Calculated properties

## CoFe in Imma
PBE results
volume: 11.5 Å³/atom
experiment: CoFe (Pm-3m): volume 11.66 Å³/atom (diffraction)

## Pb2Si3C5 in C2
PBE results
volume: 13.2 Å³/atom

## Sn4PbS3Te2 in R3m
PET-OMAD-S (machine-learned potential) results
volume: 26.8 Å³/atom

## Ag3Cr3SeS2Te3 in Cm
PET-OMat-S (machine-learned potential) results
volume: 22.5 Å³/atom

## Sc3In2GaN6 in C2
PET-OMat-S+D3(BJ) (machine-learned potential) results
volume: 11.5 Å³/atom

## Al4AsPSb2 in Pm
PET-OMAD-S+D3(BJ) (machine-learned potential) results
volume: 24.3 Å³/atom

## ScInAl2O6 in R3
MACE-MPA-0 (machine-learned potential) results
volume: 10.3 Å³/atom

## Ga4AlIn3Sb8 in P3m1
PBE results
volume: 32.4 Å³/atom

## ScAlMgO4 in R3m
r2SCAN results
volume: 10.8 Å³/atom

## In4AlGa3S3Se5 in Pm
PBE+D3(BJ) results
volume: 25.8 Å³/atom

## TiSi3O8 in P-4
SevenNet-0 (machine-learned potential) results
volume: 18.2 Å³/atom

## Mn3AlC in Pm-3m
MACE-MPA-0 (machine-learned potential) results
volume: 11.3 Å³/atom